Simulation summary

Compound	Symmetry	System	Method	Remark	Calculated band-gap energy [eV]	expt.
antifluorite dimagnesium silicide	-	(110) plane strained biaxially by +1%	TPSS	doubtful: the gap is so narrow that the bands may be crossed or inverted	0.1	unstrained Mg2Si (cubic, Fm-3m): band gap 0.77 eV
cubic gallium monophosphide	-	-	PBE0@PBE	-	2.9	band gap 2.27 eV (zincblende, 300 K, indirect)
cubic KSF	Fm-3m	-	r2SCAN	-	8.6	optical gap 9.6 eV (powder, 7.3 K, exciton peak in synchrotron VUV luminescence excitation spectrum)
cubic perovskite potassium zinc trifluoride	-	at 6 gigapascals	r2SCAN	-	4.7	-
zinc-blende indium monophosphide	-	-	LDA (VWN)	-	0.4	band gap 1.34 eV (298 K)
rock-salt yttrium(III) nitride	Fm-3m	-	LDA	doubtful: the gap is so narrow that the bands may be crossed or inverted	0.0	band gap 1.5 eV
zinc-blende cadmium(II) telluride	F-43m	(001) plane strained biaxially by +2%	HSE06@PBE	-	1.3	unstrained CdTe (cubic, F-43m): band gap 1.45 eV
AuAg2Sn	P3m1	-	LDA	-	0.0	-
kotulskite (palladium monotelluride)	P63/mmc	-	PBE	-	0.0	band gap 0 eV (a metal, no gap)
tetragonal LaC2	I4/mmm	-	SCAN	-	0.0	band gap 0 eV (tI6 (CaC2 type), a metal, no gap)
tetragonal GaAl3Sb2As2	P-4m2	-	PBE0@PBE	-	2.1	-
Al2PSb	P-4m2	-0.75% uniaxial strain along [001]	HSE06	-	1.2	-
tetragonal OsAl2	I4/mmm	(110) plane strained biaxially by -1%	HSE06@PBE	-	0.9	-
Cu	Fm-3m	-2.4% biaxial strain in the (001) plane, other dimensions held	PBEsol	-	0.0	unstrained Cu (Fm-3m): band gap 0 eV (a metal, no gap)
fluorite cadmium difluoride	Fm-3m	-	LDA	-	2.9	optical gap 8.0 eV (reflection spectroscopy)
trigonal CaZn2Sb2	P-3m1	-	r²SCAN+SOC	-	0.0	band gap 0.26 eV (polycrystal, thermal gap from the Seebeck maximum)